formula & space group & case & functional & average volume per atom [Å3/atom] & experimental value \\
\hline
Co$_2$HfSi$_2$ & I4/mmm, tetragonal & - & PET-OMAD-S (machine-learned potential) & 13.0 & - \\
CuAl5 & P2/m & - & DFT-PBE & 15.6 & - \\
zinc-blende ZnSe & - & (001) in-plane biaxial strain of -2.4% & PBE+D3 & 22.2 & unstrained ZnSe (F-43m): volume = 22.76 Å³/atom (diffraction) \\
ordered Ta$_{0.5}$Nb$_{0.5}$Ag & P4/mmm, tetragonal & - & DFT-PBEsol & 16.9 & - \\
fluorite-type SrCl2 & Fm-3m & -1% biaxial strain in the (110) plane & PBE+D3(BJ) & 28.3 & unstrained SrCl2 (Fm-3m): volume = 28.30 Å³/atom (diffraction) \\
α-tin & Fd$\bar{3}$m, cubic & - & DFT-r2SCAN & 35.4 & volume = 34.19 Å³/atom (diffraction) \\
fluoroperovskite cesium calcium fluoride & - & - & DFT-PBEsol & 18.1 & - \\
zinc-blende beryllium sulfide & F$\bar{4}$3m, cubic & - & DFT-PBE & 14.5 & - \\
Al4Sb3P & P-43m & - & DFT-PBE & 27.6 & - \\
ordered Hf$_{0.75}$Ti$_{0.25}$B$_2$ & P6/mmm, hexagonal & - & DFT-PBEsol & 9.4 & - \\
hexagonal zinc telluride & P6$_3$mc, hexagonal & - & DFT (LDA) & 27.9 & volume = 27.59 Å³/atom (diffraction) \\
Pd$_2$AuCuSn & P3m1, trigonal & - & PET-MAD-S 1.6 (machine-learned potential) & 18.0 & - \\
Ti$_3$Sb & Pm$\bar{3}$n, cubic & - & DFT-PBE & 17.8 & volume = 17.76 Å³/atom (diffraction) \\
ordered Al$_{0.5}$In$_{0.5}$Sb & P$\bar{4}$m2, tetragonal & - & DFT-PBE & 33.5 & - \\
tungsten & Im$\bar{3}$m, cubic & (001) in-plane biaxial strain of -1% & DFT-PBEsol & 15.5 & unstrained W (Im-3m): volume = 15.85 Å³/atom (diffraction) \\
rock-salt calcium telluride & Fm$\bar{3}$m, cubic & (111) in-plane biaxial strain of -1% & DFT-PBEsol & 30.8 & unstrained CaTe (Fm-3m): volume = 31.93 Å³/atom (diffraction) \\